Simulation summary

## MgIn₂As (Cm, monoclinic)
LAK results
mean density of states in a window of roughly ±0.4 eV centred on EF: 0.216 states/eV per atom

## alpha-GeSe (Pnma), sheet, 3 layers
WC results
CBM depth below vacuum: 3.70 eV
expt.: GeSe (Pnma): electron affinity 4.27 eV (ionisation energy less the band gap)

## FeNiTe₂ (P3̄m1, trigonal), (112̄0) surface, 7.8 Å film
PBE+rVV10L results
remark: doubtful
mean density of states in a window of roughly ±0.2 eV centred on EF: 0.857 states/eV per atom

## B1 InN
DFT-PBEsol results
remark: doubtful: the gap is so narrow that the bands may be crossed or inverted
calculated band-gap energy: 0.03 eV
expt.: InN (P63mc): band gap 0.7 eV (photoluminescence)

## ScGe₂NbO₈ (I4̄, tetragonal), point defect Vac_Ge⁰ (site 1 of 2), 24-atom cell
DFT-PBEsol results
average nearest-neighbor outward relaxation at the defect site: 0.103 Å
largest atomic shift in the host crystal: 0.124 Å

## MgCdSe₂ (R3m, rhombohedral), point defect Se_Mg⁰, 28-atom cell
DFT (r2SCAN) results
calculated widest band gap in the vicinity of the Fermi level: 1.552 eV
calculated energy gap between occupied and unoccupied states: 1.552 eV

## wurtzite MgO (P6₃mc, hexagonal), (101̄0) surface, 14.3 Å film
r2SCAN+rVV10 results
remark: doubtful: it includes the strain energy of another functional's geometry
surface formation energy: 1.62 J m-2
expt.: MgO (phase not stated): surface energy 1.2 J/m² (single crystal, effective cleavage initiation energy, approximate mean, precracked and tested at 77 K, double-cantilever beam cleavage)

## HfTiO4 (P21/m), (010) surface, 7.7 Å film
DFT (r2SCAN) results
ionization potential: 7.77 eV

## ReAg2Cl6 (R-3), neutral Re vacancy, 36-atom cell
rVV10 results
remark: not the ground state
average nearest-neighbor outward relaxation at the defect site: 0.355 Å
largest atomic shift in the host crystal: 1.114 Å

## NiCu (P6̄m2, hexagonal), point defect Co_Cu, 12.5% Co
DFT-PBEsol results
unit cell dimension a: 2.471 Å
unit cell dimension c: 4.073 Å
average distance from the impurity site to the 12 nearest atoms: 2.467 Å
lattice volume change on a per-atom basis: -0.247 %

## InGa₄AsP₄ (I4̄, tetragonal)
DFT-PBE results
remark: doubtful: it includes the strain energy of another functional's geometry
ΔHf: -0.35 eV atom⁻¹

## Ca₂GeSn₃O₆ (Cm, monoclinic)
DFT-PBEsol results
avg. distance from Ca to its 4 NNs: 2.257 Å
avg. distance from Ge to its 4 NNs: 2.037 Å

## BeGeAs₂ (R3m, rhombohedral), point defect Si_Ge, 1 in 7
DFT (LDA) results
mean density of states in a window of roughly ±0.4 eV centred on EF: 0.075 states/eV per atom

## Li₂TaNbO₆ (Amm2, orthorhombic), point defect Bi_Ta, 1 in 4
DFT-PBE results
calculated widest band gap in the vicinity of the Fermi level: 1.844 eV
calculated energy gap between occupied and unoccupied states: 1.297 eV

## YAl₃N₄ (Cm, monoclinic), (010) surface, 4.9 Å film
HSE06@PBE results
CBM depth below vacuum: 2.54 eV

## NiCuZn2 (Pmmm), neutral Zn vacancy, 32-atom cell, from the pure elements
SevenNet-l3i5 (machine-learned potential) results
defect formation enthalpy ΔHf: 1.47 eV